## CsReN2F2 in C2/c, -2% uniaxial strain along [100]
PET-OMat-S+D3(BJ) (machine-learned potential) results
remark: doubtful: it relaxed to a cell whose proportions differ from the given one's by over 8%
E_strain: 0.597 meV/atom
stress along the uniaxial loading direction (positive for tension): -0.711 GPa

## monoclinic HfVTi₂O₈ (hafnium vanadium titanium oxide) in P2
DFT-PBEsol results
average of the 6 shortest interatomic distances from the V site: 1.926 Å

## rock-salt cesium chloride in Fm-3m
DFT-PBEsol results
atomic volume: 41.0 A^3/atom
observed: volume 43.24 Å³/atom (diffraction)

## orthorhombic ordered Na₀.₂₅Rb₀.₇₅H in Pmmm
DFT (LDA) results
heat of formation: -0.33 eV per atom